DFT results

## WMg6TeO12 in R-3
SevenNet-l3i5 (machine-learned potential) results
K0: 123 GPa

## GaAlNSb in Pmm2
DFT (PBE) results
heat of formation: -0.20 eV per atom

## TaAl in P3m1
DFT (PBE) results
calculated electronic band gap: 0.00 eV
measured: TaAl (phase not stated): band gap = 0 eV (metallic, no gap)

## AlGa3O6 in R3, +3% biaxial strain in the (0001) plane, other dimensions held
DFT (PBE) results
average nearest-neighbor distance: 1.971 Å
minimum first-shell distance around O: 1.943 Å
largest O–ligand distance in the first coordination shell: 2.168 Å

## rock-salt zirconium mononitride in Fm-3m
DFT (PBEsol) results
density of states N(E) averaged over approximately EF ± 0.2 eV: 0.325 states/eV per atom
average band velocity magnitude at EF: 10.39 10⁵ m/s
Hill-averaged shear modulus GH: 162.6 GPa
VRH-averaged elastic modulus E: 406.3 GPa
elastic modulus C11: 590.1 GPa
elastic modulus C12: 110.2 GPa
measured: shear modulus = 160 GPa, Young's modulus = 510 GPa (fcc), C11 = 471 GPa (295 K, neutron scattering), C12 = 88 GPa (295 K, neutron scattering)

## cubic antiperovskite Na3OI
RPBE results
calculated minimum direct band gap: 1.914 eV

## Zn2SSe in R3m
DFT (PBEsol) results
Hill-averaged shear modulus GH: 31.43 GPa
VRH-averaged elastic modulus E: 82.23 GPa
elastic modulus C11: 121.2 GPa
elastic modulus C12: 49.94 GPa
elastic modulus C13: 42.65 GPa

## TaLaBa2O6 in C2/m
DFT-LDA results
calculated minimum direct band gap: 3.576 eV